spinel Cr2MgO4 | revPBE+D3 | lattice parameter a: 8.340 Å [observed: a = 8.334 Å (spinel)]
Cr3Si-type Mo3Si | vdW-DF-cx | lattice parameter a: 4.873 Å [observed: a = 4.886 Å (diffraction)]
Ni2SiO4 (space group Fd-3m) | r²SCAN | lattice parameter a: 8.040 Å [observed: a = 8.02 Å (spinel, high-pressure form)]
KOH (space group P21/c) | GGA-PBE | lattice parameter a: 5.774 Å | b lattice parameter: 3.997 Å | lattice parameter c: 8.022 Å | beta: 110.95 degrees [observed: a = 5.947 Å (77 K, neutron powder diffraction, on the paper's own axes)]
hexagonal BiClTe (space group P63mc, No. 186) | B3LYP | lattice parameter a: 4.379 Å | lattice parameter c: 15.042 Å [observed: a = 4.241 Å]
chalcopyrite As2SnZn | r2SCAN0 | lattice parameter a: 5.844 Å | lattice parameter c: 11.700 Å [observed: a = 5.851, c = 11.704 Å (chalcopyrite, 298 K)]
orthorhombic B11Ba4FO20 (space group Cmc21, No. 36) | vdW-DF-cx | lattice parameter a: 18.877 Å | b lattice parameter: 10.662 Å | lattice parameter c: 8.610 Å [observed: a = 18.811, b = 10.715, c = 8.603 Å (296 K, diffraction, on the paper's own axes)]
orthorhombic Ag2O2Pd (space group Immm, No. 71) | HSEsol | lattice parameter a: 2.982 Å | b lattice parameter: 4.470 Å | lattice parameter c: 9.973 Å [observed: a = 3.008, b = 4.555, c = 9.898 Å (diffraction, on the paper's own axes)]
LaB6 (space group Pm-3m) | r²SCAN | lattice parameter a: 4.156 Å [observed: a = 4.153 Å (cubic hexaboride, 10 K, neutron powder diffraction)]
cubic Al20LaV2 (space group Fd-3m, No. 227) | PBE+D3 | lattice parameter a: 14.401 Å [observed: a = 14.623 Å (293 K, diffraction)]
yttrium iron garnet (Fe5O12Y3) | PBE0 | lattice parameter a: 12.367 Å [observed: a = 12.376 Å (garnet, 0 K)]
marcasite-type OsP2 (space group Pnnm, No. 58) | DFT-LDA | lattice parameter a: 5.071 Å | b lattice parameter: 5.861 Å | lattice parameter c: 2.899 Å [observed: a = 5.084, b = 5.874, c = 2.904 Å (single crystal, 120 K, single-crystal X-ray diffraction, on the paper's own axes)]
spinel MnCr2S4 (space group Fd-3m) | HSE06+D3 (remark: D3 may have made this false) | lattice parameter a: 10.020 Å [observed: a = 10.055 Å (cubic)]
cubic CeRu4Sb12 (space group Im-3, No. 204) | DFT-LDA | lattice parameter a: 9.189 Å [observed: a = 9.266 Å (filled skutterudite)]
alpha-Tl | PBE0 | lattice parameter a: 3.552 Å | lattice parameter c: 5.499 Å [observed: a = 3.46, c = 5.52 Å (hcp, 298 K)]
monoclinic F5Nb (space group C2/m, No. 12) | GGA-PBEsol (remark: it relaxed far from the starting structure) | lattice parameter a: 10.394 Å | b lattice parameter: 15.048 Å | lattice parameter c: 5.798 Å | beta: 93.01 degrees [observed: a = 9.486, b = 14.297, c = 4.989 Å (single crystal, 100 K, single-crystal XRD, on the paper's own axes)]
orthorhombic Ba2O4Si | BLYP | lattice parameter a: 7.634 Å | b lattice parameter: 5.968 Å | lattice parameter c: 10.528 Å [observed: a = 7.513, b = 5.772, c = 10.225 Å (diffraction, on the paper's own axes)]
Sc5Ge3 (space group P63/mcm) | r2SCAN+rVV10 | lattice parameter a: 7.918 Å | lattice parameter c: 5.877 Å [observed: a = 7.94, c = 5.88 Å (hexagonal)]
B3 BeS | r²SCAN | lattice parameter a: 4.875 Å [observed: a = 4.86 Å (sphalerite, powder)]
CsCl-type CsI (space group Pm-3m) | rev-vdW-DF2 | lattice parameter a: 4.537 Å [observed: a = 4.566 Å (single crystal)]
cotunnite-type BaBr2 | revTPSS | lattice parameter a: 8.278 Å | b lattice parameter: 4.982 Å | lattice parameter c: 9.959 Å [observed: a = 8.276, b = 4.956, c = 9.919 Å (quoted from Brackett et al., on the paper's own axes)]
orthorhombic Ba3Se7Th (space group Imm2, No. 44) | PBE0 | lattice parameter a: 5.841 Å | b lattice parameter: 12.538 Å | lattice parameter c: 9.599 Å
fcc Al | rev-vdW-DF2 | lattice parameter a: 4.037 Å [observed: a = 4.05 Å]
cubic Mo3Sb7 (space group Im-3m, No. 229) | PBE+D3 | lattice parameter a: 9.536 Å [observed: a = 9.569 Å (cubic Ir3Ge7-type, 300 K, powder X-ray diffraction)]